We ran PBE+D3(BJ) on monoclinic GaSbSeTe2 in C2/m, #12 and found that its density of states within about 0.2 eV of the Fermi level is 0.345 states/eV per atom.

When NiCu4 in C2/m (-3% biaxial strain in the (001) plane) is calculated with PBE, the calculated band gap is 0.00 eV. In the lab, unstrained Cu0.8Ni0.2 (alloy) shows a band gap of 0 eV (metallic, no gap).

We ran PBE on trigonal PdPtPI in P3m1, #156 and found that its volume is 20.3 Å³ per atom.

We ran LDA on Sc2InAlO6 in R3 (on the lattice of Sc2GaAlO6) and found that its mean distance to the nearest neighbour is 1.918 Å and its mean distance from the In site to its 6 nearest neighbours is 2.134 Å.

We ran r2SCAN on tetragonal ReMoO6 in P4/mmm, #123 (biaxially strained by +2% in the (001) plane, cell otherwise fixed) and found that its density of states within about 0.2 eV of the Fermi level is 0.164 states/eV per atom, its energy relative to the unstrained cell is 21.79 meV/atom and its mean in-plane stress, positive in tension is 12.16 GPa.

When wurtzite ZnO in P63mc, #186 ([0001] axis strained uniaxially by -0.5%) is calculated with Tersoff (force field), the energy relative to the unstrained cell is 0.136 meV/atom and the uniaxial stress, positive in tension is -0.735 GPa.

We ran MACE-MPA-0 (machine-learned potential) on rhombohedral MgGa2As2 in R-3m, #166 (remark: without LO-TO splitting) and found that its highest zone-center phonon frequency is 237 cm⁻¹.

We ran RPBE on trigonal Cu2GaAlO4 in P-3m1, #164 and found that its calculated band gap is 1.02 eV. Experiment gives CuAl0.5Ga0.5O2 (alloy, R-3m) a band gap of 2.84 eV (optical absorption).